r2SCAN gives AgCuSe (Pnma) a theoretical least direct gap of 0.38 eV.
HSE06 predicts that Sr$_3$(BO$_3$)P (No. 194) has a theoretical least direct gap of 3.16 eV and a theoretical band gap with spin-orbit coupling of 2.91 eV.
HSE06 gives CmCd$_3$P$_3$ (No. 194) a theoretical least direct gap of 1.17 eV and a theoretical band gap with spin-orbit coupling of 1.13 eV.
HSE06 gives PbMgO$_3$ (No. 161) a theoretical least direct gap of 2.10 eV, a theoretical band gap with spin-orbit coupling of 2.07 eV and a theoretical least direct gap with spin-orbit coupling of 2.09 eV.
HSE06 gives In$_2$NpBr$_6$ (No. 14) a theoretical least direct gap of 2.00 eV.
r2SCAN+U+rVV10 predicts that NaMnICl$_2$ (No. 11) has a theoretical least direct gap of 3.75 eV and a theoretical band gap with spin-orbit coupling of 3.60 eV.
HSE06 gives Rb3PaTe4 (Cmmm) a theoretical least direct gap of 1.82 eV, a theoretical band gap with spin-orbit coupling of 1.32 eV and a theoretical least direct gap with spin-orbit coupling of 1.62 eV.
HSE06 gives BaInMoF$_6$ (No. 147) a theoretical least direct gap of 2.94 eV.
Measurements on BaS3 (P-421m) find an optical gap of 2.6 eV (give or take 0.1, at room temperature, from a Tauc plot of transmittance, on a polycrystalline film). HSE06 gives BaS$_3$ (No. 18) a theoretical least direct gap of 2.07 eV and a theoretical band gap with spin-orbit coupling of 1.99 eV.
r2SCAN gives TlAgF5 (Immm) a theoretical least direct gap of 0.98 eV and a theoretical band gap with spin-orbit coupling of 0.73 eV.
r2SCAN predicts that FrCa$_2$Ta$_3$O$_{10}$ (No. 123) has a theoretical least direct gap of 3.10 eV, a theoretical band gap with spin-orbit coupling of 2.67 eV and a theoretical least direct gap with spin-orbit coupling of 3.04 eV.
When NaNbO3 (Pm-3m) is measured, the band gap is 3.29 eV (cubic perovskite). When NaNbO3 (Pbcm) is measured, the smallest direct gap is 4.45 eV (295 K, spectroscopic ellipsometry). HSE06 predicts that cubic NaNbO$_3$ has a theoretical least direct gap of 3.82 eV and a theoretical band gap with spin-orbit coupling of 2.93 eV.
HSE06 predicts that KSc(SO$_4$)$_2$ (No. 12) has a theoretical least direct gap of 6.49 eV and a theoretical band gap with spin-orbit coupling of 6.49 eV.
HSE06 gives SrCoIrO6 (P312) a theoretical least direct gap of 0.96 eV.
HSE06 gives Ba$_4$P$_2$O (No. 64) a theoretical least direct gap of 1.59 eV and a theoretical band gap with spin-orbit coupling of 1.59 eV.
HSE06 gives KNbI$_3$Cl$_3$ (No. 160) a theoretical least direct gap of 1.44 eV, a theoretical band gap with spin-orbit coupling of 1.18 eV and a theoretical least direct gap with spin-orbit coupling of 1.18 eV.
HSE06 gives K$_2$InGaO$_4$ (No. 82) a theoretical least direct gap of 3.83 eV and a theoretical band gap with spin-orbit coupling of 3.83 eV.
HSE06 predicts that K$_3$Np$_2$O$_5$F$_2$ (No. 139) has a theoretical least direct gap of 2.63 eV.
HSE06 gives K2AcPuO6 (P21/c) a theoretical least direct gap of 3.22 eV.
HSE06 gives CsLaCuCl$_6$ (No. 5) a theoretical least direct gap of 3.10 eV.
r2SCAN predicts that Li$_3$SbSe$_3$ (No. 161) has a theoretical least direct gap of 2.51 eV and a theoretical band gap with spin-orbit coupling of 2.33 eV.
HSE06 predicts that Cu$_3$Fe$_4$AmO$_{12}$ (No. 204) has a theoretical least direct gap of 1.21 eV.
HSE06 gives C$_{13}$H$_{16}$N$_2$S (No. 2) a theoretical least direct gap of 4.37 eV and a theoretical band gap with spin-orbit coupling of 4.30 eV.
GW (G0W0@r2SCAN) predicts that 2H-MoS2 (P63/mmc) has a theoretical least direct gap of 2.05 eV, a quasiparticle weight at valence top of 0.75, a quasiparticle weight at conduction bottom of 0.76, a theoretical band gap with spin-orbit coupling of 1.40 eV and a theoretical least direct gap with spin-orbit coupling of 2.01 eV.